Calculated properties

Q: What does WC give for ordered GaP0.2As0.8 [R-3m]?
A: The calculated VBM–CBM gap is 0.00 eV.
In experiments on GaP0.2As0.8 (alloy, F-43m), the band gap is 1.62 eV (300 K).